crystal & symmetry & case & theory & remark & result & lab value \\
\hline
Al$_{2}$EuGe$_{2}$ & P$\bar{3}$m1, #164 & (11$\bar{2}$0) surface, 8.4 Å thick layer & HSE06 hybrid DFT & - & magnetic moment per atom 1.40 μ_B/atom & - \\
HfZrTa2Te8 & P-3m1 & neutral Ta vacancy, 36-atom cell, from the pure elements & r2SCAN+D3(BJ) & - & formation energy 1.89 eV & - \\
AgZn$_{4}$ & C2/m, #12 & (001) surface, 16.5 Å thick layer & HSE12s & - & theoretical energy gap 0.00 eV & - \\
CMgN$_{2}$ & R$\bar{3}$m, #166 & manganese replacing magnesium, 1 out of 8 & r2SCAN+rVV10 & - & net magnetic moment of the simulation cell (spin only) 5 μ_B; maximum spin magnetic moment on a single atom 4.345 μ_B & - \\
Li$_{4}$O$_{5}$Se & C2/c, #15 & niobium replacing selenium, 1 out of 4 & r2SCAN meta-GGA & - & net magnetic moment of the simulation cell (spin only) 1 μ_B; maximum spin magnetic moment on a single atom 0.118 μ_B & - \\
KCN & Cc & (010) surface, 8.7 Å film & PET-OMAD-S (machine-learned potential) & - & surface energy per unit area 0.17 J m⁻² & - \\
AlPd$_{3}$Sc$_{2}$ & P$\bar{3}$m1, #164 & (10$\bar{1}$0) surface, 7.8 Å thick layer & HSEsol & - & near-Fermi-level density of states (DOS, window half-width ≈ 0.2 eV) 0.485 states/eV per atom & - \\
ordered AgCl$_{0.5}$Br$_{0.5}$ & Fmm2, #42 & (100) surface, 5.6 Å thick layer & N12-SX & - & IP 6.55 eV & - \\
MnPt$_{5}$ & Cmmm, #65 & - & DFT (PBEsol) & - & lattice parameter a 3.879 Å; lattice constant b 11.68 Å; cell parameter along the c axis 3.894 Å; ρ$_{calc}$ 19.40 g/cm3; nearest-neighbor distance averaged over all atoms 2.713 Å; closest atom–atom distance 2.697 Å & - \\
Pb2Cd2SSe3 & P1 & neutral Se vacancy (site 1 of 3), 32-atom cell & r2SCAN0 & - & theoretical widest gap in the density of states around E$_{F}$ 2.169 eV; theoretical E$_{LUMO}$ − E$_{HOMO}$ 2.169 eV & - \\
AuInLaPd & R3m, #160 & (11$\bar{2}$0) surface, 9.4 Å thick layer & HSE06 hybrid DFT & - & near-Fermi-level density of states (DOS, window half-width ≈ 0.2 eV) 0.456 states/eV per atom & - \\
LiUO3 & R3c & Na substituting for Li, 1 in 8 & vdW-DF2 & - & net magnetic moment of the simulation cell (spin only) 8 μ_B; maximum spin magnetic moment on a single atom 1.046 μ_B & - \\
Al$_{2}$Cu$_{3}$ & R$\bar{3}$m, #166 & (10$\bar{1}$1) surface, 7.0 Å thick layer & PET-MAD-S 1.6 (machine-learned potential) & - & surface energy per unit area 1.44 J m⁻² & - \\
Au$_{2}$SbSr$_{2}$ & Immm, #71 & (100) surface, 11.4 Å thick layer & BLYP & - & surface energy per unit area 0.56 J m⁻² & - \\
Cr$_{5}$Rh & P4/mmm, #123 & - & r2SCAN meta-GGA & doubtful & V/N 13.2 Å3/atom & - \\
In$_{2}$MgNiRh$_{4}$ & P4/mmm, #123 & neutral rhodium on the nickel site, relative to the pure elements, supercell of 32 atoms & DFT (PBEsol) & - & formation energy 0.35 eV & - \\
CoFe$_{3}$Pt$_{4}$ & P4/mmm, #123 & (110) surface, 5.7 Å thick layer & WC & - & magnetic moment per atom 1.66 μ_B/atom & - \\
HfZrCu3 & Cmcm & - & DFT (PBEsol) & - & near-Fermi-level density of states (DOS, window half-width ≈ 0.2 eV) 0.647 states/eV per atom; modulus of rigidity (Hill average) 48.09 GPa; polycrystalline Young's modulus (Hill) 128.8 GPa; Poisson's ratio ν$_{H}$ in the Hill approximation 0.339; polycrystalline longitudinal sound velocity 4.462 km s⁻¹; polycrystalline transverse sound velocity 2.203 km s⁻¹ & - \\
Ga$_{2}$Pt$_{7}$Sn & I4/mmm, #139 & (100) surface, 8.1 Å thick layer & r2SCAN+SOC & - & electron work function 4.98 eV & - \\
Zr4CoPd & P4/mcc & (101) surface, 4.1 Å film & EAM (force field) & - & surface energy per unit area 1.72 J m⁻² & - \\
AgLa$_{3}$S$_{7}$Sn & P6$_{3}$, #173 & chlorine replacing sulfur (site 2 of 3), 1 out of 14 & DFT-LDA & - & net magnetic moment of the simulation cell (spin only) 1 μ_B; maximum spin magnetic moment on a single atom 0.373 μ_B & - \\
Cr$_{2}$FeS$_{4}$ & C2/m, #12 & - & DFT (PBEsol) & - & E$_{f}$ -0.73 eV per atom & Cr2FeS4 (Fd-3m): formation enthalpy -488.4 kJ/mol (powder, 298.15 K, solid-state galvanic cell EMF) \\
Fe5CoNi4 & - & (110) film, about 8 Å thick ({310} on the underlying tetragonal axes), with Pd for the outermost Fe & v2-sregTM & - & magnetic moment per atom 1.60 μ_B/atom & - \\
Au3Cu2 & Immm & - & DFT (PBEsol) & - & lowest optical phonon frequency at Γ (imaginary shown as negative) 64.42 cm-1 & - \\
ordered Ga$_{0.125}$Al$_{0.875}$P & P$\bar{4}$2m, #111 & silicon replacing aluminum (site 2 of 4), 1 out of 14 & r2SCAN meta-GGA & - & lattice parameter a 5.489 Å; cell parameter along the c axis 10.79 Å; mean distance between the dopant and its 4 nearest neighbours 2.292 Å; volumetric strain based on volume per atom -0.988 % & - \\
CHf$_{8}$N$_{7}$ & P2/m, #10 & neutral hafnium-site vacancy (site 4 of 4), relative to the pure elements, supercell of 32 atoms & PET-OMat-S (machine-learned potential) & - & formation energy 4.52 eV & - \\
ordered ZnGe$_{0.5}$Si$_{0.5}$N$_{2}$ & Pm, #6 & neutral zinc-site vacancy (3-fold site), relative to the pure elements, supercell of 32 atoms & DFT (PBEsol) & - & formation energy 4.18 eV & - \\
Br$_{3}$KSn & Cmcm, #63 & (100) surface, 6.4 Å thick layer & HSE06 hybrid DFT & - & electron affinity χ 2.68 eV & - \\
AlFeMn$_{2}$ & F$\bar{4}$3m, #216 & neutral aluminum on the manganese site (next to 4 Fe and 4 Mn), 32-atom host supercell & DFT (PBEsol) & doubtful: a reported test of magnetic order or of stability may not show what is said of it & net magnetic moment of the simulation cell (spin only) 4.236 μ_B; maximum spin magnetic moment on a single atom 2.312 μ_B & - \\
PdV$_{7}$ & Im$\bar{3}$m, #229 & - & HISS & - & V/N 13.0 Å3/atom & - \\
ordered BiSb$_{2}$O$_{4}$Br$_{0.5}$Cl$_{0.5}$ & I4/mmm, #139 & - & DFT (PBEsol) & - & bulk elastic modulus 77 GPa & - \\
Ir$_{5}$Ta$_{4}$ & I4/mmm, #139 & - & r2SCAN+SOC & doubtful: the cell's symmetry or starting geometry may have kept it from a lower structure & near-Fermi-level density of states (DOS, window half-width ≈ 0.4 eV) 0.596 states/eV per atom & - \\